| Crystal | Space group | Case | Method | Remark | Result | lab value |
|---|---|---|---|---|---|---|
| Li3PSSe3 | Cm | - | DFT (PBEsol) | - | computed smallest valence-to-conduction band gap at the same k-point 2.077 eV | - |
| CdS | I4/m | - | HSE06 hybrid DFT | - | computed band gap Eg 2.31 eV | CdS (wurtzite, P63mc): band gap 2.42 eV (at Γ) |
| PbSSeSn | R3m | uniaxial [1-100] strain of +1.6% | CHGNet 0.3.0 (machine-learned potential) | - | strain-induced change in total energy 0.242 meV per atom; uniaxial stress (+ tensile, − compressive) 0.168 GPa | - |
| LaNiO3 | R-3c | - | HISS | - | computed band gap Eg 0.00 eV | band gap 0 eV (a metal, no gap) |
| Ti2Ge | I4/mcm | - | DFT (PBEsol) | - | ρ(300 K) 26.9 μΩ-cm | - |
| C3Ge2Mo | P3m1 | - | OFR2 | - | N(E) within ~0.2 eV of EF 0.213 states/eV per atom | - |
| MgN4NiTh2 | Pmm2 | shear strain of +3% between the [001] and [100] directions | r2SCAN meta-GGA | - | average nearest-neighbor distance 2.181 Å; distance from thorium to the closest atom in its first coordination shell 2.282 Å; maximum distance from Th to its first-shell neighbors 2.843 Å | - |
| CdSe7Y4 | Cm | same cell size and shape as MgY4Se7 | DFT (PBEsol) | doubtful | relative permittivity εr (electronic contribution, averaged over directions) 9.366; long-wavelength index of refraction (isotropic average) 3.060 | - |
| As2Ge2ScZr | P4mm | - | r2SCAN meta-GGA | - | N(E) within ~0.2 eV of EF 0.494 states/eV per atom | - |
| Au3Ni | P4/mmm | - | HSE06 hybrid DFT | - | N(E) within ~0.2 eV of EF 0.320 states/eV per atom | - |
| Ru2IrNi2Al5 | P4mm | - | HSE06 hybrid DFT | doubtful: it includes the strain energy of another functional's geometry | ΔHf -0.89 eV per atom | - |
| O5Rb2SSe | P1 | - | r2SCAN meta-GGA | - | average volume per atom 21.0 A^3/atom | - |